Computed values

Compound	Symmetry	System	Theory	Result	measured
rock-salt lithium fluoride	-	-	r2SCAN meta-GGA	density 2.735 g/cm³; mean distance to the nearest neighbour 1.989 Å; lattice constant a 3.979 Å; mean distance from the Li site to its 6 nearest neighbours 1.989 Å	density = 2.64 g/cm³ (NaCl type), a = 4.02 Å (X-ray diffraction)
KHP2O6	R32, No. 155	-	GGA-PBEsol	mean electron effective mass 0.19 electron masses	-
CaBe2N2	P-3m1	-	WC	mean electron effective mass 0.64 electron masses	-
Zn2SeTe	R3m, No. 160	uniaxial [0001] strain of +2%, laterally clamped	PBE0@PBE	theoretical band gap 2.0 eV	unstrained ZnSe0.5Te0.5 (alloy, F-43m): band gap = 2.12 eV
LaGa2	P6/mmm	-	GGA-PBE	density of states within about 0.2 eV of the Fermi level 0.554 states/eV per atom; mean Fermi velocity 4.656 10⁵ m/s	-
Ni3Sn	Fm-3m, No. 225	-	GGA-PBEsol	density of states within about 0.2 eV of the Fermi level 0.732 states/eV per atom; mean Fermi velocity 4.529 10⁵ m/s	-
Li2AuGa	F-43m, No. 216	at 15 GPa	r2SCAN meta-GGA	volume 13 Å³ per atom	Li2AuGa (F-43m) at ambient pressure: volume = 14.81 Å³/atom (diffraction)
Ga2AlPAs2	I-4m2, No. 119	(100) biaxial strain, ε = -3.6%	PBEsol+D3(BJ)	hole mass (harmonic mean over directions) 0.205 m_e; energy relative to the unstrained cell 29.11 meV/atom; mean in-plane stress, positive in tension -6.101 GPa	-
BaPbTi2O6	Pmm2, No. 25	-	AM05+U	theoretical band gap 2.2 eV	-
ZrTiGe2	Amm2, No. 38	+2% biaxial strain in (001), no Poisson relaxation	PET-MAD-S 1.6 (machine-learned potential)	energy relative to the unstrained cell 12.48 meV/atom; mean in-plane stress, positive in tension 5.451 GPa	-
Lu8Te	P-62m, No. 189	-1% [11-20] uniaxial strain	GGA-PBE	density of states within about 0.2 eV of the Fermi level 1.006 states/eV per atom; energy relative to the unstrained cell 0.738 meV/atom; uniaxial stress, positive in tension -0.837 GPa	-
Nb3Te5Se	Cm, No. 8	-	PET-OMat-S (machine-learned potential)	formation energy -0.4 eV per atom	-
Co4GeSi3	P2_1, No. 4	at 5 GPa	GGA-PBE	lattice constant a 6.271 Å; lattice constant b 4.448 Å; lattice constant c 6.307 Å; density 7.411 g/cm³; mean distance to the nearest neighbour 2.318 Å; shortest distance from Co to its first shell of neighbours 2.299 Å	-
RuRh	P3m1	-	r2SCAN+rVV10	density of states within about 0.2 eV of the Fermi level 1.033 states/eV per atom	-
K2CdSiSe4	I-4	-	WC	mean electron effective mass 0.27 electron masses	-
Sc3GaB	Pm-3m	at 6 GPa	PET-OMat-S (machine-learned potential)	volume 18 Å³ per atom	-